{"formula": "(010)-oriented Cd3SSe2 surface", "sg": "Cc", "case": "19.1 Å thin film", "xc": "HISS", "theoretical bandgap energy [eV]": 2.3}
{"formula": "Hf2Ir", "sg": "I4/mmm", "xc": "SG4", "theoretical bandgap energy [eV]": 0.0}
{"formula": "Y6RuSb2", "sg": "P-62m", "case": "(10-10) surface, 21.1 Å film", "xc": "DFT-PBEsol", "theoretical bandgap energy [eV]": 0.0}
{"formula": "MgB2S4", "sg": "I4/m", "case": "(101) surface, 12.3 Å film", "xc": "DFT-HSE06", "theoretical bandgap energy [eV]": 3.4}
{"formula": "orthorhombic silicon diphosphide", "sg": "Pnma", "xc": "r²SCAN+rVV10", "theoretical bandgap energy [eV]": 1.5, "experiment": "optical gap = 2.06 eV (5.5 K, A-exciton photoluminescence)"}
{"formula": "Ba4Bi2S", "sg": "C2/m", "case": "(010) surface, 9.6 Å film", "xc": "DFT-r2SCAN", "theoretical bandgap energy [eV]": 0.3}
{"formula": "potassium sodium niobate", "sg": "P4/mmm", "xc": "DFT-HSE06", "theoretical bandgap energy [eV]": 2.9}
{"formula": "RbMgCrBr6", "sg": "P312", "xc": "optPBE-vdW", "theoretical bandgap energy [eV]": 1.7}
{"formula": "AgCoF4", "sg": "Cmmm", "case": "(010) surface, 7.2 Å film", "xc": "PBEsol+U", "remark": "not the ground state", "theoretical bandgap energy [eV]": 0.9}
{"formula": "NaAg2Tl3S6", "sg": "C2/m", "xc": "DFT-PBEsol", "theoretical bandgap energy [eV]": 0.0}
{"formula": "InGaAlSb3", "sg": "Amm2", "xc": "DFT-HSE06", "theoretical bandgap energy [eV]": 0.0}
{"formula": "chalcopyrite lithium gallium selenide", "xc": "DFT-HSE06", "theoretical bandgap energy [eV]": 3.2, "experiment": "band gap = 3.4 eV (powder, optical band gap)"}
{"formula": "Ag2HgGeTe2S2", "sg": "C2", "xc": "DFT-PBEsol", "theoretical bandgap energy [eV]": 0.0}
{"formula": "(010)-oriented CaZnAs surface", "sg": "C2/m", "case": "8.4 Å thin film", "xc": "HSE12s", "theoretical bandgap energy [eV]": 0.9}
{"formula": "Ba2TbSbO6", "sg": "Fm-3m", "xc": "DFT-HSE06", "theoretical bandgap energy [eV]": 4.4}
{"formula": "(100)-oriented SrNi2ZnF8 surface", "sg": "Cmmm", "case": "10.2 Å thin film", "xc": "DFT-HSE06", "theoretical bandgap energy [eV]": 4.8}